Computed values

triclinic Sn₂HgBi₂ (P-1), (100) facet, 17.6 Å film | PET-OMAD-S (machine-learned potential) | surface energy σ: 0.4 J/m2
trigonal TiMo₃Ga₂C₂ (P3m1), neutral Ga monovacancy (next to 6 Ga and 6 Mo), 32-atom cell, from the pure elements | HSE06 (remark: doubtful: it includes the strain energy of another functional's geometry) | E_form: 2.2 eV
tetragonal TiV (P4/nmm), Ti-site Hf, 1 in 16 | rev-vdW-DF2 (remark: doubtful: it includes the strain energy of another functional's geometry) | substitution energy: 0.2 eV
tetragonal Zr₄IrGa (P4/mcc), neutral Zr monovacancy, 24-atom cell, from the pure elements | r2SCAN+SOC (remark: doubtful: it includes the strain energy of another functional's geometry) | E_form: 3.0 eV
monoclinic BaSrRu₂Te₂O₁₂ (C2) | SevenNet-l3i5 (machine-learned potential) | formation energy from the elements: -1.5 eV per atom
IrO2 (P42/mnm), Cd substituting for Ir, 1 in 8 | r2SCAN | near-Fermi-level density of states (DOS, window half-width ≈ 0.4 eV): 0.517 states/eV per atom
tetragonal ZrTi₂Mo (P4/mmm), Ti-site W, 1 in 16 | AM05 (remark: doubtful: it includes the strain energy of another functional's geometry) | substitution energy: 0.1 eV
cubic MgTiZn₂ (Fm-3m), (110) facet, 4.5 Å film | HSE12 | calculated E_gap: 0.0 eV
CaFe2Ni3 (P6/mmm), Na substituting for Ca, 1 in 6 | BEEF-vdW | near-Fermi-level density of states (DOS, window half-width ≈ 0.4 eV): 0.773 states/eV per atom | spin polarization ratio near the Fermi energy: -62.47 % | total magnetic moment per cell: 42.7 μ_B | maximum local spin moment: 2.769 μ_B
tetragonal PdAu₄Ag₃ (I4/mmm), (100) facet, 10.1 Å film | vdW-DF-cx (remark: doubtful: it includes the strain energy of another functional's geometry) | surface energy σ: 1.5 J/m2
wolframite-type MgMoO₄ (P2/c), Mg-site Pb, 1 in 4 | r2SCAN | substitution energy: 4.6 eV
orthorhombic Cd₄S₃Se (Pmn2₁), (010) facet, 14.4 Å film | HSE06 | surface energy σ: 0.3 J/m2
tetragonal Li₂O (P4₂/mnm), (001) facet, 12.2 Å film | TASK (remark: doubtful) | calculated E_gap: 4.8 eV [measured: bulk Li2O (Fm-3m): band gap = 8.0 eV]
orthorhombic LaRh₂Pt₃ (Cmmm) | PBEsol | calculated E_gap: 0.0 eV
monoclinic Hf₃Zr₄TiN₈ (Cm), neutral Hf antisite on the Zr site (site 1 of 4), 48-atom cell | BEEF-vdW | near-Fermi-level density of states (DOS, window half-width ≈ 0.4 eV): 0.346 states/eV per atom
4H-SiC (P6₃mc), Si-site Ni (site 2 of 2), 1 in 16 | MS1 (remark: doubtful: it includes the strain energy of another functional's geometry) | substitution energy: 4.2 eV
monoclinic Y₂Cr₂CSi₂ (C2/m) | HSE12s | near-Fermi-level density of states (DOS, window half-width ≈ 0.4 eV): 0.307 states/eV per atom
rhombohedral YRh₄Ga₂Al (R-3m), (10-10) facet, 6.2 Å film | HSE12s | calculated E_gap: 0.0 eV
V4ZnGeC2 (P-6m2), N substituting for C, 1 in 8 | rVV10 | near-Fermi-level density of states (DOS, window half-width ≈ 0.4 eV): 0.674 states/eV per atom
Ti5Ge2Si (Fmmm), neutral Si-on-Ge antisite, 32-atom cell | HSE06 | near-Fermi-level density of states (DOS, window half-width ≈ 0.4 eV): 0.770 states/eV per atom
LaNiO3 (R-3c), (11-20) surface, 8.1 Å film | HSE06 | valence band maximum below the vacuum level: 6.7 eV
GeSi2 (Pmna), (001) surface, 11.0 Å film, hydrogen-capped | sX-LDA | valence band maximum below the vacuum level: 5.0 eV
rhombohedral CdInSbSe (R3m), (11-20) facet, 11.2 Å film | HSE06 | calculated E_gap: 1.5 eV
Mg3CdSe4 (P-43m), P substituting for Se, 1 in 16 | r2SCAN+rVV10 | substitution energy: 3.2 eV